| Formula | Space group | Case | Functional | Remark | Result | expt. |
|---|---|---|---|---|---|---|
| trigonal MgGeN$_{2}$ | P3m1, No. 156 | shear strain of +2.25% between the [1$\bar{1}$00] and [0001] directions | PET-MAD-S 1.6+D3(BJ) (machine-learned potential) | - | E$_{strained}$ − E$_{unstrained}$ 1.289 meV/atom; shear stress σ$_{s}$ 1.515 GPa | - |
| Nb6AsP5 | C2 | +2% uniaxial strain along [100] | DFT-PBE | - | volume per atom 16.4 A^3/atom | - |
| SnPb2Ge3 | I-4m2 | -0.75% biaxial strain in the (001) plane | PET-MAD-S 1.6 (machine-learned potential) | - | E$_{strained}$ − E$_{unstrained}$ 0.646 meV/atom; average in-plane stress (tensile positive) -0.449 GPa | - |
| 1T-GeS$_{2}$ | - | - | DFT (LDA) | - | ΔE (vs. P42/nmc phase) 14.77 meV/atom | - |
| SbVSe4 | - | sheet, -1.6% uniaxial strain in its plane, at right angles to a shortest lattice vector | DFT-PBE | - | work function φ 5.30 eV | - |
| tetragonal AlMgTi$_{6}$C$_{2}$ | P4/mmm, No. 123 | - | DFT-PBEsol | - | volume per atom 14.6 A^3/atom | - |
| HfWTi2Si4 | Pm | - | PET-MAD-S 1.6 (machine-learned potential) | - | volume per atom 15.0 A^3/atom | - |
| trigonal Al$_{4}$Te$_{2}$SeS | P3m1, No. 156 | -2% strain applied along the [1$\bar{1}$00] axis | GLLB-SC | - | average electron effective mass 0.44 m_0 | - |
| K2CrAgBr6 | Fm-3m | - | PET-OMat-S (machine-learned potential) | - | bulk modulus B 25 GPa | - |
| LiSrGaP2 | I-4m2 | on the lattice of LiBaGaP2 | HSE06@PBE | - | theoretical smallest valence-to-conduction band gap at the same k-point 1.561 eV | - |
| monoclinic NbTa$_{5}$C$_{6}$ | C2/m, No. 12 | +0.8% strain applied along the [100] axis | DFT-PBEsol | - | volume per atom 11.0 A^3/atom | - |
| Ba2CeMoS6 | P4/mmm, #123 | - | WC | - | DOS spin polarization near E$_{F}$ 27.88 %; largest single-site spin moment (m$_{max}$) 0.820 μB | - |
| cubic AlCuAgNi | F$\bar{4}$3m, No. 216 | - | EAM (force field) | - | volume per atom 14.3 A^3/atom | - |
| tetragonal AlFeBi2O6 | P4/mmm | under 3 GPa | DFT-PBEsol | - | mean density of states in a window of roughly ±0.2 eV centred on E$_{F}$ 0.298 states/eV per atom; DOS spin polarization near E$_{F}$ -58.82 % | - |
| MoTe$_{2}$ | - | two-dimensional crystal | revPBE+SOC | - | electron affinity (EA) 3.75 eV | - |
| orthorhombic Al$_{2}$LuLaO$_{6}$ | Imm2, No. 44 | (100) in-plane biaxial strain of -0.5% | DFT-PBEsol | - | d$_{max}$ from La to its first coordination shell 2.482 angstrom; perpendicular strain ε$_{⊥}$ along the (100) normal 0.293 % | - |
| MgPbO2 | P4mm | - | vdW-DF-cx | doubtful: it relaxed to a cell whose proportions differ from the given one's by over 8% | E$_{f}$ -1.82 eV per atom | - |
| Pt4Pd | R-3m | +1.6% biaxial strain in the (0001) plane | DFT-PBE | - | mean density of states in a window of roughly ±0.2 eV centred on E$_{F}$ 1.892 states/eV per atom; E$_{strained}$ − E$_{unstrained}$ 7.023 meV/atom; average in-plane stress (tensile positive) 4.349 GPa | - |
| tetragonal Ti$_{2}$HfSr$_{3}$O$_{9}$ | P4/mmm, No. 123 | - | hybrid DFT (HSE06) | - | theoretical bandgap 3.21 eV | - |
| NaCO2 | P21/c | -1% uniaxial strain along [010] | DFT-PBEsol | - | volume per atom 11.8 A^3/atom | unstrained NaCO2 (P21/c): volume = 11.71 Å³/atom (140 K, diffraction) |
| thenardite-type Ag$_{2}$SO$_{4}$ | - | under biaxial strain of -3% in the (100) plane, other dimensions fixed | PET-OMAD-S+D3(BJ) (machine-learned potential) | - | E$_{strained}$ − E$_{unstrained}$ 15.52 meV/atom; average in-plane stress (tensile positive) -6.993 GPa | - |
| monoclinic CoPbAsO$_{5}$ | C2/m, No. 12 | - | PBE+U | - | a-axis lattice constant 11.96 angstrom; length of lattice vector b 5.863 angstrom; unit-cell parameter c 7.804 angstrom; conventional-cell β 116.9 deg | - |
| trigonal InLiS$_{2}$ | P3m1, No. 156 | - | PET-MAD-S 1.6 (machine-learned potential) | - | volume per atom 22.9 A^3/atom | InLiS2 (Pna21): volume = 22.43 Å³/atom (diffraction) |
| L12 NbCo3 | Pm-3m | - | DFT-PBE | - | elastic constant C$_{44}$ 167.8 GPa; Hill-averaged Poisson ratio 0.265; polycrystalline longitudinal sound velocity 6.734 km/s; speed of sound (shear waves, polycrystal) 3.806 km/s; elastic-constant Debye temperature T$_{D}$ 550.8 K | - |